DFT results

Experimentally, CsF (Fm-3m) has a highest zone-centre phonon of 127 cm⁻¹ (film, far-infrared transmission). PBEsol+D3 gives rocksalt caesium fluoride [No. 225] (remark: without LO-TO splitting) a highest-frequency Γ mode without LO–TO splitting of 122 cm^-1.
PBEsol gives SnGeSi2O8 [Immm] (remark: without LO-TO splitting) a highest-frequency Γ mode without LO–TO splitting of 878 cm^-1.
PET-MAD-S 1.6 (machine-learned potential) gives Al2InGaSe6 [P-3m1] (remark: without LO-TO splitting) a highest-frequency Γ mode without LO–TO splitting of 381 cm^-1.
When unstrained Si (4-layer polytype, P63/mmc) is measured, the highest zone-centre phonon is 516 cm⁻¹ (powder, Raman at room temperature). PBEsol predicts that hexagonal diamond elemental silicon [No. 194] (+1% (10-10) biaxial strain, out-of-plane dimension fixed) (remark: without LO-TO splitting) has a highest-frequency Γ mode without LO–TO splitting of 496 cm^-1.
SevenNet-0 (machine-learned potential) gives Li₂Fe₂PAs [No. 99] (remark: without LO-TO splitting) a highest-frequency Γ mode without LO–TO splitting of 325 cm^-1.
SevenNet-l3i5 (machine-learned potential) predicts that ScGaO3 [C2/m] (remark: without LO-TO splitting) has a highest-frequency Γ mode without LO–TO splitting of 683 cm^-1.
PBE gives KAlF4 [I-4m2] (remark: without LO-TO splitting) a highest-frequency Γ mode without LO–TO splitting of 759 cm^-1.
PBEsol gives Au₄InBi [No. 146] (uniaxial strain ε = -1.5% along [0001]) (remark: without LO-TO splitting) a highest-frequency Γ mode without LO–TO splitting of 188 cm^-1.
PBEsol gives Cu₂AlGaO₄ [No. 164] (remark: without LO-TO splitting) a highest-frequency Γ mode without LO–TO splitting of 775 cm^-1.
LDA gives Cu2SeTe [P-6m2] (+1.6% uniaxial strain along [0001], other dimensions held) (remark: without LO-TO splitting) a highest-frequency Γ mode without LO–TO splitting of 185 cm^-1.
PBEsol predicts that ordered ZnSe₀.₅Te₀.₅ [No. 156] (-1.5% (11-20) biaxial strain, out-of-plane dimension fixed) (remark: without LO-TO splitting) has a highest-frequency Γ mode without LO–TO splitting of 227 cm^-1.
Experimentally, unstrained Ge (diamond cubic, Fd-3m) has a highest zone-centre phonon of 300.5 cm⁻¹ (300 K, micro-Raman spectroscopy). GFN1-xTB (tight binding) gives 4H-germanium [No. 194] ((0001) in-plane biaxial strain of +2%) (remark: without LO-TO splitting) a highest-frequency Γ mode without LO–TO splitting of 218 cm^-1.
In experiments on BaZrO3 (Pm-3m), the highest zone-centre phonon is 516 cm⁻¹ (cubic perovskite, single crystal, infrared reflectivity with Kramers-Kronig analysis). SevenNet-0 (machine-learned potential) gives cubic BaZrO3 [Pm-3m] (remark: without LO-TO splitting) a highest-frequency Γ mode without LO–TO splitting of 472 cm^-1.
PBE+D3 predicts that cubic CsPbF3 [Pm-3m] (-0.75% biaxial strain in the (001) plane) (remark: doubtful; without LO-TO splitting) has a highest-frequency Γ mode without LO–TO splitting of 197 cm^-1.
LDA predicts that In2PAs [P-4m2] (+4.5% uniaxial strain along [001], other dimensions held) (remark: without LO-TO splitting) has a highest-frequency Γ mode without LO–TO splitting of 286 cm^-1.
SevenNet-l3i5 (machine-learned potential) gives GeSb2Se2Te2 [Imm2] (remark: without LO-TO splitting) a highest-frequency Γ mode without LO–TO splitting of 182 cm^-1.